With PET-MAD-S 1.6 (machine-learned potential), we obtain for LaTi2AlC in P4/mmm a volume of 19.1 Å3/atom.

Calculations on Ga2GeTe in I-42d with HSEsol+SOC yield a volume of 25.9 Å3/atom.

With r²SCAN, we obtain for Ba2ScAuO4 in P4/mmm a volume of 17.7 Å3/atom.

With SCAN, we obtain for ZrTaSi in P4/nmm a volume of 18.0 Å3/atom.

Calculations on Ta8AlGaGe2 in P422 ((001) biaxial strain, ε = -1.2%) with r²SCAN yield a volume of 16.6 Å3/atom.

With SevenNet-l3i5 (machine-learned potential), we obtain for Al3N2As in P3m1 (remark: doubtful: it relaxed to a cell whose proportions differ from the given one's by over 8%) a volume of 13.3 Å3/atom.

Calculations on Sc2GeTe4 in C2/m with MACE-MPA-0 (machine-learned potential) yield a volume of 29.9 Å3/atom.

Calculations on MgMnNi2C in P4/mmm with GGA-PBEsol (remark: not the ground state) yield a volume of 10.9 Å3/atom.

Calculations on indium phosphide (InP) in Cmc21 with GFN1-xTB (tight binding) yield a volume of 26.7 Å3/atom. In experiments on InP (F-43m), the volume is 25.41 Å³/atom (diffraction).

With vdW-DF-C09, we obtain for Ni5InTe in P4/mmm a volume of 14.0 Å3/atom.

Calculations on TiHfN2 in R-3m with r2SCAN+SOC yield a volume of 10.6 Å3/atom.

With GGA-PBEsol, we obtain for ZrTiSi2 in Pmn21 a volume of 15.9 Å3/atom.

Calculations on Ge5SSe2Te2 in R3m ((0001) biaxial strain, ε = -1%) with HSE yield a volume of 24.2 Å3/atom.

Calculations on ReSTe in F-43m with WC yield a volume of 21.2 Å3/atom. Experimentally, ReSTe (F-43m) has a volume of 21.11 Å³/atom (296 K, diffraction).

With GGA-PBEsol, we obtain for L12 TaRh3 in Pm-3m (-1.2% uniaxial strain along [110]) a volume of 14.1 Å3/atom. In experiments on unstrained TaRh3 (Pm-3m), the volume is 14.38 Å³/atom (diffraction).

Calculations on AuIn3As2Te2 in P-4m2 with HSE yield a volume of 30.9 Å3/atom.